{"formula": "Au2CaMg", "sg": "No. 123", "xc": "PET-OMAD-S (machine-learned potential)", "volume [Å^3/atom]": 20.0}
{"formula": "RuPt2Al4", "sg": "R-3m", "xc": "DFT-PBEsol", "volume [Å^3/atom]": 15.0}
{"formula": "Ga", "sg": "No. 63", "xc": "r²SCAN+D3(BJ)", "volume [Å^3/atom]": 17.7, "experimental value": "volume = 18.68 Å³/atom (257 K, diffraction)"}
{"formula": "BrCsI2", "sg": "No. 62", "xc": "PET-MAD-S 1.6 (machine-learned potential)", "volume [Å^3/atom]": 44.8}
{"formula": "InO3Y", "sg": "No. 62", "xc": "DFT-r2SCAN", "volume [Å^3/atom]": 12.9, "experimental value": "InO3Y (P63cm): volume = 13.86 Å³/atom (diffraction)"}
{"formula": "Pt8Zr", "sg": "No. 139", "xc": "DFT-PBEsol", "volume [Å^3/atom]": 15.4}
{"formula": "MgHg4S2Se3", "sg": "Imm2", "xc": "DFT-PBEsol", "remark": "doubtful: it relaxed to a cell whose proportions differ from the given one's by over 8%", "volume [Å^3/atom]": 27.0}
{"formula": "Ba2O5Y2", "sg": "No. 12", "xc": "DFT-PBEsol", "volume [Å^3/atom]": 16.9}
{"formula": "cubic double perovskite MoNiO6Sr2", "xc": "DFT-PBEsol", "volume [Å^3/atom]": 11.9, "experimental value": "MoNiO6Sr2 (I4/m): volume = 12.16 Å³/atom (diffraction)"}
{"formula": "SSc8Se6Te5", "sg": "No. 6", "xc": "r²SCAN+D3(BJ)", "volume [Å^3/atom]": 26.3}
{"formula": "Ga2GeMgO6", "sg": "No. 15", "xc": "DFT-PBEsol", "volume [Å^3/atom]": 11.8}
{"formula": "scheelite CaO4W", "xc": "DFT-r2SCAN", "volume [Å^3/atom]": 13.1, "experimental value": "volume = 13.03 Å³/atom (diffraction)"}